First-principles data

We ran GGA-PBEsol on Ti₂Co₄CuRh [P4/mmm, #123] (1:1 superlattice) and found that its net magnetic moment μ is 0.1 μ_B/atom. We ran LDA (VWN) on NbVFe [P4/mmm, #123] (1:1 superlattice) and found that its net magnetic moment μ is 0.2 μ_B/atom. When AmI3 [P63/m] is calculated with BLYP+U+SOC, the net magnetic moment μ is 1.4 μ_B/atom. When Fe₂CoNi₄W [P4/mmm, #123] (1:1 superlattice) is calculated with optB86b-vdW+SOC, the net magnetic moment μ is 0.8 μ_B/atom. When MoPt₂Co [Cmcm, #63] is calculated with optB88-vdW, the net magnetic moment μ is 0.2 μ_B/atom. We ran LDA on Fe₄Co₂SiGe [Pmn2₁, #31] (2:2 superlattice) and found that its net magnetic moment μ is 1.2 μ_B/atom. We ran PBEsol+SOC on Ce₂Se₂BrCl [P4̄m2, #115] (1:1 superlattice) (remark: doubtful: differences from other cells or methods may come from unequal k-meshes, smearings or other settings) and found that its net magnetic moment μ is 0.3 μ_B/atom. When Gd₂Ir₃Rh₃C₂ [R3̄m, #166] (2:2 superlattice) is calculated with GGA-PBEsol, the net magnetic moment μ is 1.4 μ_B/atom. When USbSe [P4/nmm] is calculated with LDA, the net magnetic moment μ is 0.8 μ_B/atom. Experimentally, USbSe (P4/nmm) has a saturation moment per atom of 0.56 μB (5 K, spontaneous moment from easy-axis magnetisation). When NbVSe₄ [R3m, #160] (1:1 superlattice) is calculated with HSE06+D3(BJ), the net magnetic moment μ is 0.3 μ_B/atom. When HfVSe₄ [P3̄m1, #164] is calculated with HSE06+D3(BJ), the net magnetic moment μ is 0.2 μ_B/atom. When MnCuCo₄Sn₂ [P4/mmm, #123] (1:1 superlattice) is calculated with LDA, the net magnetic moment μ is 0.5 μ_B/atom. When NpAlGa [P6/mmm, #191] (2:2 superlattice) is calculated with HSE12s, the net magnetic moment μ is 1.3 μ_B/atom. When L12-ordered CoPt₃ is calculated with WC, the net magnetic moment μ is 0.7 μ_B/atom. When it is measured, the saturation moment per atom is 0.7 μB. When CeAuGe [P63mc] is calculated with GGA-PBEsol, the net magnetic moment μ is 0.3 μ_B/atom. When MnFe₃PdNi [Pm, #6] is calculated with GGA-PBEsol (remark: doubtful), the net magnetic moment μ is 0.9 μ_B/atom.